Crystal & Symmetry & Theory & Average volume per atom [Å³ per atom] & observed \\
\hline
Ti6PdZn & Pm-3 & r2SCAN & 16 & - \\
CoSb2O3At2 & P-1 & r2SCAN+rVV10 & 24 & - \\
CuFr4Si2O7 & P-1 & r2SCAN & 22 & - \\
Hg2GeS4 & I-42m & r2SCAN+rVV10 & 25 & - \\
GaKRb2Br4 & P2/m & r2SCAN+rVV10 & 36 & - \\
GaMnV3 & C2/m & r2SCAN & 14 & - \\
GaZn6Mn2 & Fmmm & r2SCAN & 14 & - \\
Au2HfMg & Fm-3m & r2SCAN & 18 & - \\
IrZnRa2O6 & Fm-3m & r2SCAN & 14 & - \\
Ba3In2 & C2/c & r2SCAN & 42 & - \\
BaAg2As2 & P4/mmm & r2SCAN & 24 & BaAg2As2 (I4/mmm): volume = 23.02 Å³/atom (295 K, diffraction) \\
PuCaCs2I6 & Fm-3m & r2SCAN+U & 49 & - \\
Sr8Sb5S & I-4 & r2SCAN+rVV10 & 34 & - \\
Ir8Rh2Co & C2/m & r2SCAN & 14 & - \\
SnGa4Sb2Te & I-42m & r2SCAN+rVV10 & 29 & - \\
Pd4MnNb & C2/m & r2SCAN & 15 & - \\